Crystal; Symmetry; System; Theory; Calculated bandgap energy [eV]; experimental value
ordered Cd0.5Zn0.5O; No. 26; -; GGA-PBEsol; 0.00; -
RhPt2Zn; Cmmm; -4.5% biaxial strain in the (001) plane, other dimensions held; WC; 0.00; -
tantalum disulphide; No. 166; sheared by +6.75% between the [11-20] and [1-100] axes; rVV10; 0.00; -
BaNiIn; No. 194; -; HSE03; 0.00; -
Cd5BeS4Se2; No. 25; -; SCAN; 1.47; -
ordered Mg0.25Cd0.25Hg0.5S; No. 156; -; r²SCAN; 0.74; -
MgZrAu2Si2; P-6m2; -; r²SCAN-L; 0.00; -
B2AsP; No. 115; SL with (m, n) = (3, 3); GFN1-xTB (tight binding); 1.47; -
AuGaSe2; No. 166; fixed AuAlSe2 cell; optB88-vdW; 0.00; -
ordered Cd0.2Zn0.8Se0.8Te0.2; No. 8; -; LDA; 0.78; -
sodium digermanate; No. 12; -; HSE; 3.88; -
half-Heusler TiNiGe; F-43m; -; HSE; 0.91; -
LaAg2Al2; No. 139; (110) biaxial strain, ε = +1.5%; HSE; 0.00; -
Al5P4As; I-4m2; at 3 GPa; DD-RSH-CAM; 2.33; -
SrCu; No. 166; -; HSE; 0.00; -
ordered La3PSe1.5S0.5; No. 5; -; HSE; 0.00; -
ordered ZnGa0.5Al1.5O4; No. 166; -; HSE; 5.54; -
Ta2Se; No. 129; ε_biax = +3% in the (001) plane, all other strains zero; SCAN+rVV10; 0.00; unstrained Ta2Se (P4/nmm): band gap 0 eV (a metal, no gap)
Zr3ON; R-3; -; r²SCAN+SOC; 0.00; -
wurtzite MgSe; P63mc; +1% biaxial strain in the (0001) plane; r²SCAN; 3.23; unstrained MgSe (zinc blende, F-43m): band gap 4.05 eV (300 K)
Sn2ZrS2Se4; P-3m1; -; r²SCAN+rVV10; 0.83; -
MgWRh2; No. 123; (100) biaxial strain, ε = +4.5%; HSE; 0.00; -
Sr2LiO2Br; R-3m; -; GGA-PBEsol; 2.99; -
ordered CaHf0.5Zr0.5Sb0.5P1.5; No. 6; ε_biax = +1% in the (001) plane, all other strains zero; r²SCAN+SOC; 0.00; -
ordered BaRhSi1.5Ge1.5; No. 5; ε = -2.25% along [001], all other strain components zero; GGA-PBEsol; 0.00; -
Pb2Cd2SSe3; Pm; +2.4% shear strain between [001] and [010]; HSE; 0.99; -
ordered Ga0.5Al0.5N; No. 122; ε_biax = +2.4% in the (100) plane, all other strains zero; r²SCAN; 3.03; -
Ta2NbGeSi5; No. 5; -; LAK; 0.00; -
Al2B2P3As; No. 156; sheared by +1.5% between the [0001] and [11-20] axes; HISS; 0.99; -
ordered W0.5Mo0.5Ge0.75Si1.25; No. 99; -; LDA; 0.00; -
Sr2NiZnN; P4/mmm; -; HSE; 0.00; -
AuAlS2; No. 15; -; DD-r²SCANH; 1.80; -